Computed values

[PBEsol] ordered Mg0.5Hg0.5Se0.5Te0.5 (space group R3m, no. 160), -4.5% axial strain in the [1-100] direction: energy relative to the unstrained structure = 7.693 meV/atom, tension-positive uniaxial stress = -1.655 GPa
[PBE+D2] Mg4N (magnesium nitride) (space group Pm-3m, no. 221): heat of formation = -0.23 eV/atom
[optB88-vdW] Cs2NaInCl6 (cesium sodium indium chloride) (space group Fm-3m, no. 225), (001) in-plane biaxial strain of -0.8% (remark: doubtful): hole conductivity effective mass (directional harmonic mean) = 1.594 m₀
[GFN1-xTB (tight binding)] In5Al2N7 (indium aluminum nitride) (space group C2, no. 5), (001) in-plane biaxial strain of +0.8%: cell volume per atom = 15.9 A^3/atom
[r2SCAN] ordered W0.5Mo0.5SSe (space group P-6m2, no. 187), (0001) in-plane biaxial strain of -1.5%: calculated band-gap energy = 0.92 eV [lab value: W0.5Mo0.5SSe (alloy, P63/mmc): optical gap = 1.74 eV (nanostructure, UV-Vis absorbance)]
[WC] Cs5RbBr6 (space group P2/m): cell volume per atom = 37.0 A^3/atom
[PBEsol] tetragonal PbTiO3 (space group P4mm), +0.5% uniaxial strain along [001]: energy relative to the unstrained structure = -0.049 meV/atom, tension-positive uniaxial stress = 0.046 GPa
[mBJ] YScAl2O6 (yttrium scandium aluminum oxide) (space group P-3m1, no. 164): hole conductivity effective mass (directional harmonic mean) = 1.415 m₀
[PBEsol] ordered Sc0.5Al0.5N (space group P4/mmm, no. 123): calculated band-gap energy = 0.60 eV
[PBE] TiO2 (titanium oxide) (space group P3_221, no. 154): a-axis length = 5.749 Å, unit cell dimension c = 6.317 Å, ρ = 2.200 g/cm3, mean NN distance = 1.819 Å [lab value: TiO2 (rutile, P42/mnm): density = 4.25 g/cm³ (from X-ray cell)]
[PBE] B2 RuTi (space group Pm-3m, no. 221): compression modulus = 215 GPa
[PET-MAD-S 1.6 (machine-learned potential)] Mg2NF (space group P-3m1, no. 164): cell volume per atom = 11.6 A^3/atom [lab value: Mg2NF (I41/amd): volume = 11.00 Å³/atom (diffraction)]
[LDA] orthorhombic CsPbBr3 (space group Pnma, no. 62) (remark: doubtful: it relaxed to a cell whose proportions differ from the given one's by over 8%): heat of formation = -1.69 eV/atom
[r2SCAN+D4] ZnTe (zinc telluride) (space group F-43m, no. 216) (remark: without LO-TO splitting): highest Γ-point phonon frequency = 181 cm^-1 [lab value: highest zone-centre phonon = 177 cm⁻¹ (zinc blende, single crystal, 300 K, off-resonance Raman)]
[HSE06@PBE] Zr3Si3N8 (space group R3, no. 146), +0.8% axial strain in the [0001] direction: calculated minimum direct band gap = 3.786 eV
[PBE+D4] ordered Mg0.375Cd0.125Zn0.5O (space group Pm, no. 6), -1% axial strain in the [001] direction: CBM effective mass = 0.20 m₀
[PBE0] ordered In0.5Ga0.5As (space group P3m1, no. 156), ε_biax = +1.6% in the (0001) plane, all other strains zero: calculated band-gap energy = 0.47 eV [lab value: In0.5Ga0.5As (alloy): band gap = 0.8 eV (polycrystal, 100 K, direct, n = 5e16 to 2.5e18 cm-3, photoconductivity)]
[PBEsol] 18H-SiC (space group P3m1, no. 156): a-axis length = 3.080 Å, unit cell dimension c = 45.36 Å, ρ = 3.216 g/cm3, mean NN distance = 1.886 Å, shortest distance between silicon and a neighbouring atom = 1.885 Å [lab value: a = 3.08, c = 47.85 Å (19H); SiC (6H, P63mc): density = 3.22 g/cm³ (ceramic, commercial pressure-densified, proprietary additives)]
[LDA] MgCdZn2O4 (space group P3m1): CBM effective mass = 0.11 m₀
[SevenNet-l3i5 (machine-learned potential)] HfTaCSi (space group R3m): heat of formation = -0.70 eV/atom
[GW (G0W0@PBE)] cubic BaF2 (space group Fm-3m): calculated minimum direct band gap = 9.586 eV [lab value: smallest direct gap = 11.0 eV (fluorite, single crystal, Γ15-Γ1 interband transition, above exciton peak, reflection spectra)]
[SevenNet-0 (machine-learned potential)] ordered Sn0.25Ge0.25Si0.5O2 (space group Pmmm, no. 47), +0.75% [100]/[001] shear strain: energy relative to the unstrained structure = 0.165 meV/atom, τ = 0.735 GPa
[PBE] In3AlO6 (space group Cm): ρ = 6.091 g/cm3, mean NN distance = 2.010 Å, a-axis length = 12.24 Å, lattice parameter b = 3.253 Å, unit cell dimension c = 6.628 Å, ∠(a, c) of the conventional cell = 105.1 °
[SevenNet-0 (machine-learned potential)] La2ScTiO6 (lanthanum scandium titanium oxide) (space group P4/mmm, no. 123), under 1.5 GPa: cell volume per atom = 12.8 A^3/atom